DFT results

cubic Fe3Sn (Pm-3m, cubic); PBEsol+SOC; magnetic moment: 1.62 μB per atom; vs observed: Fe3Sn (P63/mmc): net moment = 1.7 μB/atom (at 2 K, by SQUID magnetometry, on a single crystal)
orthorhombic ordered AlP0.625Sb0.375 (Amm2, orthorhombic); HSE06 (remark: doubtful); electron effective mass: 0.34 electron masses
ZrCu2Sn (P63/mmc), -3.6% biaxial strain in the (0001) plane; HSE06; density of states within about 0.2 eV of the Fermi level: 0.088 states/eV per atom
A15 CoV3, +2% biaxial strain in the (110) plane; PET-OMat-S (machine-learned potential); volume: 12.8 Å³ per atom
triclinic ordered ZnGeAs0.5PSb0.5 (P1, triclinic), on the lattice of Zn2Sn2AsP2Sb; HSE06; calculated band gap: 0.64 eV
Ni4BiSn2Sb (I4/mmm); PBEsol (remark: without LO-TO splitting); highest zone-center phonon: 204 cm⁻¹
hexagonal Co6NiGe (P-6m2, hexagonal), -0.75% biaxial strain in the (0001) plane; SevenNet-l3i5 (machine-learned potential); energy relative to the unstrained cell: 1.368 meV/atom; mean in-plane stress, positive in tension: -2.635 GPa
tetragonal Zn4FeTi5 (P4/mmm, tetragonal); LDA; magnetic moment: 0.01 μB per atom
CO2 phase III; HSE06+D3; calculated smallest direct gap: 8.759 eV
rhombohedral IrLu3O (R-3c, rhombohedral); r²SCAN; volume: 18.7 Å³ per atom
triclinic AlIn5As2P4 (P1, triclinic); GLLB-SC; calculated band gap: 1.50 eV
orthorhombic ordered PbS0.25Se0.5Te0.25 (Cccm, orthorhombic); HSE06; onset of strong absorption (10 per μm): 1.822 eV; reflectance at 589 nm: 51.73 %; refractive index at 589 nm: 5.835; refractive index at 193 nm: 0.792; extinction coefficient at 193 nm: 1.417
hexagonal Nb3Hf3Ge2Si (P-62m, hexagonal); r²SCAN (remark: doubtful: two programs disagree under PBEsol); extinction coefficient at 589 nm: 3.802
orthorhombic CoTa (Pmma, orthorhombic); r²SCAN; volume: 13.9 Å³ per atom
rhombohedral HfLu2SrO6 (R-3, rhombohedral), on the lattice of SrLa2HfO6; PBEsol; hole mass (harmonic mean over directions): 1.373 m_e; shear modulus (Hill average): 56.53 GPa; Young's modulus (Hill average): 139.1 GPa; elastic constant C11: 196.1 GPa; elastic constant C12: 59.38 GPa
orthorhombic Al6NiRh3 (Amm2, orthorhombic); HSE06; calculated band gap: 0.00 eV